First-principles data

InAl4N5 (space group I-4m2) was studied in DD-r²SCANH, where its calculated smallest direct gap equals 4.225 eV. In experiments on Al0.8In0.2N (alloy, P63mc), the band gap is 4.44 eV (film, in the basal plane, 300 K, spectroscopic ellipsometry).